DFT results

compound; symmetry; system; method; remark; enthalpy of formation [eV atom⁻¹]; expt.
GdLa₃O; P4/mmm, tetragonal; -; MACE-MPA-0 (machine-learned potential); -; -1.2; -
FeSc₃Sn; Pm3̄m, cubic; -; LAK; doubtful: it includes the strain energy of another functional's geometry; 0.2; -
Nb₂S₂SeTe; Pm, monoclinic; -; PET-OMAD-S (machine-learned potential); doubtful: it includes the strain energy of another functional's geometry; -0.9; -
CCl₆Ga₄O; R3m, rhombohedral; -; r2SCAN+rVV10; -; -0.9; -
AlPd₂; I4/mcm, tetragonal; -; hybrid DFT (HSE06); -; -0.9; -
NiPt₃; P4/mmm, tetragonal; -; vdW-DF-cx; doubtful: it includes the strain energy of another functional's geometry; 0.0; -
La3Y2ScO9; P3m1; -; DFT (r2SCAN); -; -3.7; -
Ta2Cr3Cu; R-3m; -; PET-OMat-S (machine-learned potential); -; 0.0; -
Sc6Bi2SbS3; C2/m; -; N12; doubtful: it includes the strain energy of another functional's geometry; -1.2; -
Ir₂Si₂Sr; I4/mmm, tetragonal; -; r2SCAN+rVV10; doubtful: it includes the strain energy of another functional's geometry; -1.0; -
Ga₆InN₄Sb₃; Cm, monoclinic; -; BEEF-vdW; doubtful: it includes the strain energy of another functional's geometry; 0.1; -
AlAu₃O₆; P1̄, triclinic; -; MACE-MPA-0+D3(BJ) (machine-learned potential); -; -0.9; -
LiBa2PtO6; P4/mmm; -; SevenNet-0 (machine-learned potential); -; -1.4; -
CoIn2; Fm-3m; -; PET-OMat-S (machine-learned potential); -; 0.1; -
WSn3Se8; P3m1; -; MS1; doubtful: it includes the strain energy of another functional's geometry; -0.2; -
Ag₄Cu₄Ir; I4/mmm, tetragonal; -; DFT (r2SCAN); -; 0.2; -
CsMg3CdBi3; Pmm2; -; DFT-PBEsol; -; -0.3; -
Al₄CoNi₂Zr; P4/mmm, tetragonal; -; DFT (LDA); doubtful: it includes the strain energy of another functional's geometry; -0.5; -
Pt₅Ta; P4/mmm, tetragonal; -; DFT-PBEsol; -; -0.3; -
CdPbSe₃Sn; P2₁/m, monoclinic; -; optB86b-vdW; doubtful: it includes the strain energy of another functional's geometry; -0.4; -
TiFeAs; P-62m; -; OFR2; -; -0.7; -
AlSr2NbO6; P4/mmm; P4/mmm order with 67% unlike pairs; DFT (LDA); doubtful: it includes the strain energy of another functional's geometry; -3.4; -
AuLaSiZn₂; Imm2, orthorhombic; -; DFT-PBEsol; -; -0.6; -
PbHg2Se2Te; P3m1; -; DFT (r2SCAN); -; -0.2; -
TiSb; P213; -; PBEsol+SOC; doubtful: it includes the strain energy of another functional's geometry; -0.6; TiSb (P63/mmc): formation enthalpy -127 kJ/mol, or -0.656 eV per atom (give or take 0.025, at 298 K, by direct synthesis calorimetry)
La₄SbScSe₂; P2/m, monoclinic; -; DFT (LDA); doubtful: it includes the strain energy of another functional's geometry; -1.1; -
Al₂Ga₃Ti₃; Pmmm, orthorhombic; -; DFT (LDA); -; -0.5; -
FePdAl2; P4/mmm; -; DFT-PBEsol; -; -0.7; -
Br₄Cl₂Cs₂Ir; I4/mmm, tetragonal; -; hybrid DFT (HSE06); doubtful: it includes the strain energy of another functional's geometry; -1.2; -
Hg₅MgS₃Te₃; P3m1, trigonal; -; DFT (r2SCAN); doubtful; -0.3; -
Bi12HfO20; I23; -; MS1; doubtful: it includes the strain energy of another functional's geometry; -1.4; -
Mo₃N₅W₂; P6̄m2, hexagonal; -; RPA@r2SCAN; -; -0.2; -